At the DFT (PBEsol) level, PdCu3 (Pmmm) (on the lattice of PdNi3) shows a mean distance to the nearest neighbour of 2.481 Å and a mean distance from the Cu site to its 12 nearest neighbours of 2.530 Å. At the DFT (PBE) level, HfTiZr2S8 (I-42m) shows a hole mass (harmonic mean over directions) of 0.565 m_e. According to r2SCAN meta-GGA, rhombohedral In₂Al₃NSb₄ (R3m) has a density of states within about 0.2 eV of the Fermi level of 0.116 states/eV per atom. According to SevenNet-l3i5 (machine-learned potential), orthorhombic CuNi₃Ag₂Sn₂ (Pmm2) has a lowest optical phonon at the zone centre (negative if imaginary) of 71.71 cm⁻¹. At the DFT-LDA level, zinc-blende cadmium(II) sulfide (at 2 GPa) shows an electron effective mass of 0.12 m_e. When CdS (P63mc) at ambient pressure is measured, the electron mass is 0.2 m_e (300 K). According to r2SCAN+rVV10, 3R-molybdenum(IV) telluride (R3m) has a lowest optical phonon at the zone centre (negative if imaginary) of 120.3 cm⁻¹. At the r2SCAN+D3(BJ) level, monoclinic HfPtTe₄ (P2/m) (at 1 GPa) shows a volume of 28.0 Å³/atom. At the PET-OMAD-S (machine-learned potential) level, tetragonal LiZn₂InSe₄ (I4̄2m) (remark: without LO-TO splitting) shows a highest zone-center phonon of 389 cm-1. At the DFT (PBE) level, trigonal Hg₂Ag₄Cl₅Br (P3m1) (on the lattice of Au2Ag4Cl5Br) (remark: doubtful: the gap is so narrow that the bands may be inverted) shows an electron effective mass of 0.42 m_e. At the DFT (PBEsol) level, tetragonal CoZn₃ (P4₂/mnm) shows a magnetic moment of 0.02 μB/atom. According to HSE06@PBE, orthorhombic In₆AlGaS₈ (Amm2) (+2.4% biaxial strain in the (010) plane, other dimensions held) has a calculated band gap of 1.47 eV. At the DFT (PBEsol) level, SnSiC2 (P3m1) (P3m1 order with 12% unlike pairs) shows a volume of 13.1 Å³/atom. According to MACE-MPA-0 (machine-learned potential), trigonal In₂AlP₂As (P3m1) (at 0.5 GPa) has a volume of 25.3 Å³/atom. At the DFT (PBEsol) level, La2Cl3Br3 (Pm) (+3.6% shear strain between [010] and [001]) (remark: doubtful) shows an electron effective mass of 4.00 m_e. According to DFT (PBE), monoclinic In₂Sn₅ (C2/m) has a shortest distance from In to its first shell of neighbours of 3.251 Å and a longest distance from In to its first shell of neighbours of 3.910 Å. According to optB88-vdW, rhombohedral TiSiC₂ (R3m) has a volume of 12.1 Å³/atom. According to DFT (PBEsol), SnSi4C5 (R3m) has an electron effective mass of 0.39 m_e. At the r2SCAN meta-GGA level, rhombohedral elemental antimony (R3̄m) (-2.4% biaxial strain in the (0001) plane) shows a volume of 31.0 Å³/atom. Experiment gives unstrained Sb (R-3m) a volume of 29.96 Å³/atom (4 K, diffraction). At the MACE-MPA-0 (machine-learned potential) level, rhombohedral Li₂Zn₂AlSb (R3m) shows a volume of 19.2 Å³/atom. At the GFN1-xTB (tight binding) level, orthorhombic BN (boron nitride) (Fmm2) (-1.2% biaxial strain in the (010) plane) shows an energy relative to the unstrained cell of 9.274 meV/atom and a mean in-plane stress, positive in tension of -13.72 GPa. According to DFT (PBE), cubic Mn₃RhN (Pm3̄m) has a lowest optical phonon at the zone centre (negative if imaginary) of -107.0 cm⁻¹. According to DFT-LDA, Ta2O5 (Cmmm) (+2% uniaxial strain along [010]) (remark: without LO-TO splitting) has a highest zone-center phonon of 862 cm-1. At the DFT-LDA level, monoclinic BiVS₄ (P2/m) (+1% biaxial strain in the (100) plane) (remark: doubtful) shows a largest spin moment on one atom of 0.001 μB. At the HSE06 hybrid DFT level, trigonal HfSiC₂ (P3m1) shows a calculated smallest direct gap of 1.999 eV. According to DFT (PBEsol), geikielite (magnesium titanium trioxide) (R3̄) (at 2.5 GPa) has a volume of 10.1 Å³/atom. As measured, MgTiO3 (R-3) at ambient pressure has a volume of 10.25 Å³/atom (diffraction). At the optB88-vdW level, AsBi3 (Cm) shows a lowest optical phonon at the zone centre (negative if imaginary) of 33.08 cm⁻¹. At the AM05 level, cubic GaHF (F4̄3m) (at 12 GPa) shows a calculated band gap of 0.00 eV. According to MACE-MPA-0 (machine-learned potential), trigonal Si₅C₄Ge (P3m1) (remark: doubtful: the cell is unstable against strain in DFT) has an elastic constant C11 of 313.7 GPa, an elastic constant C12 of 106.4 GPa, an elastic constant C13 of 47.68 GPa, an elastic constant C33 of 138.8 GPa and an elastic constant C44 of -8.54 GPa. At the GW (G0W0@PBE) level, tetragonal lead titanium oxide shows a calculated smallest direct gap of 3.790 eV. At the DFT (PBEsol) level, RuPdNi2Ge4 (Pm) (+0.5% biaxial strain in the (001) plane) shows a density of states within about 0.2 eV of the Fermi level of 0.350 states/eV per atom, an energy relative to the unstrained cell of 0.466 meV/atom and a mean in-plane stress, positive in tension of 1.163 GPa. According to DFT (PBEsol), RhCo (P3m1) (P3m1 order with 12% unlike pairs) has a spin polarisation near the Fermi level of -22.27 % and a largest spin moment on one atom of 1.696 μB. According to r2SCAN meta-GGA, LaNbO4 (Cmmm) has a volume of 14.8 Å³/atom. In the lab, LaNbO4 (C2/c) shows a volume of 13.85 Å³/atom (diffraction).